Computed values

formula; space group; system; lab value; functional; remark; atomic volume [Å3/atom]
CaAl2Te4; P-42m; -; -; SCAN0; -; 36.5
Mn2MoSeTe5; Cm, no. 8; -; -; r2SCAN+rVV10; doubtful; 25.9
Cd3Zn2Te5; Cm, no. 8; -; -; Stillinger-Weber (force field); -; 31.6
Mn3Pt; Pm-3n, no. 223; -; Mn3Pt (Pm-3m): volume 14.08 Å³/atom (diffraction); WC; not the ground state; 11.9
MgHg4SSe4; R3m, no. 160; -; -; PET-OMat-S (machine-learned potential); -; 29.2
Sn2Si3; Imma; -; -; r2SCAN; -; 25.5
YbNi2As2; I4/mmm; +2% biaxial strain in the (100) plane; -; r2SCAN; -; 16.3
diiron boride (Fe2B); I4/mcm, no. 140; at 3 gigapascals; Fe2B (I4/mcm) at ambient pressure: volume 9.24 Å³/atom (diffraction); PET-OMat-S (machine-learned potential); -; 8.9
HfZr3Sb2P2; P3m1, no. 156; (10-10) biaxial strain, ε = -0.5%; -; HSE06; -; 20.7
C14H12F4At2N2; P21/c, no. 14; -; -; HSE06+D3; -; 12.2
MgFe2Pd9; P4/mmm, no. 123; -; -; MACE-MPA-0 (machine-learned potential); -; 15.1
C8H20AsLiO4; C2/c; -; -; SevenNet-l3i5+D3(BJ) (machine-learned potential); -; 8.4
C15 HfFe2; -; -; -; PBEsol; -; 13.6
aluminium selenide (Al2Se3); Pna21, no. 33; uniaxial [100] strain of -0.8%; unstrained Al2Se3 (Cc): volume 24.63 Å³/atom (diffraction); PET-OMAD-S+D3(BJ) (machine-learned potential); -; 20.6
Ga3AlSe3S; P3m1, no. 156; at 3 gigapascals; -; rev-vdW-DF2; -; 22.3
In3AlNAs3; P3m1, no. 156; (0001) biaxial strain, ε = +1.2%; -; vdW-DF; -; 26.6